{"formula": "Y2IrNi", "sg": "P21/m", "case": "(100) surface, 15.6 Å film", "xc": "HSE12+SOC", "electron work function [eV]": 2.78}
{"formula": "LaAu4AgGa2(11-20) surface", "sg": "No. 166", "case": "film thickness 8.9 Å", "xc": "DFT-HSE06", "electron work function [eV]": 4.15}
{"formula": "IrSi(100) surface", "sg": "No. 14", "case": "film thickness 16.8 Å", "observed": "IrSi (Pnma): work function 5.08 eV (photoemission in UHV)", "xc": "DFT-HSE06", "electron work function [eV]": 5.10}
{"formula": "Ag2CuSbSe4(100) surface", "sg": "No. 121", "case": "film thickness 8.6 Å", "xc": "DFT-PBEsol", "electron work function [eV]": 4.90}
{"formula": "La2Cu2O5", "sg": "Pbam", "case": "(010) surface, 10.4 Å film", "xc": "DFT-PBEsol", "electron work function [eV]": 4.24}
{"formula": "CuInGa3(100) surface", "sg": "No. 11", "case": "film thickness 11.9 Å", "xc": "DFT-PBEsol", "electron work function [eV]": 4.38}
{"formula": "Ti3Co5Al2(110) surface", "sg": "No. 123", "case": "film thickness 4.1 Å", "xc": "DFT-r2SCAN", "remark": "doubtful", "electron work function [eV]": 4.41}
{"formula": "CoNi2Zn(11-20) surface", "sg": "No. 166", "case": "film thickness 3.8 Å", "xc": "DFT-PBEsol", "electron work function [eV]": 4.35}
{"formula": "Zr2TaS6", "case": "Ta_Zr× in a sheet, 27-atom simulation cell", "xc": "WC", "remark": "doubtful: the cells may differ in a second way, such as a distortion that only some of them made, so their differences needn't come from the stated change", "electron work function [eV]": 5.53}
{"formula": "Ni3GeTe2", "sg": "P63/mmc", "case": "sheet, 1 layer", "xc": "r2SCAN+rVV10", "electron work function [eV]": 4.44}
{"formula": "VW8Mo4(10-11) surface", "sg": "No. 166", "case": "film thickness 11.4 Å", "xc": "DFT-r2SCAN", "electron work function [eV]": 4.07}
{"formula": "Ag7Al(100) surface", "sg": "No. 139", "case": "film thickness 8.1 Å", "xc": "DFT (LDA)", "electron work function [eV]": 4.54}
{"formula": "Sc4C2F3", "case": "B_C in a sheet, 1 out of 8", "xc": "r2SCAN+D3(BJ)-ATM", "electron work function [eV]": 3.64}
{"formula": "La6ZnBi2(10-10) surface", "sg": "No. 189", "case": "film thickness 22.4 Å", "xc": "DFT-PBEsol", "electron work function [eV]": 2.95}
{"formula": "BaAg2InSe4(100) surface", "sg": "No. 121", "case": "film thickness 3.6 Å", "xc": "r2SCAN+D3(BJ)-ATM+SOC", "electron work function [eV]": 5.96}
{"formula": "Sc3Cu(010) surface", "sg": "No. 62", "case": "film thickness 4.3 Å", "xc": "DFT-HSE06", "remark": "doubtful", "electron work function [eV]": 3.12}